DFT results

K₂TeBr₄I₂ [I4/m] ((001) biaxial strain, ε = -1.5%) was studied in DFT-r2SCAN, where its calculated minimum direct band gap equals 2.338 eV. When AlN (F-43m) is measured, the smallest direct gap is 5.93 eV (film, spectroscopic ellipsometry). Within DFT-HSE06, 3C-AlN ((001) biaxial strain, ε = +1.5%) is found to have a calculated minimum direct band gap of 5.348 eV. ZnGa2SiN4 [Pmm2] was studied in mBJ, where its calculated minimum direct band gap equals 2.022 eV. ordered LiCuSe₀.₅Te₀.₅ [P-6m2] was studied in HSEsol, where its calculated minimum direct band gap equals 0.852 eV.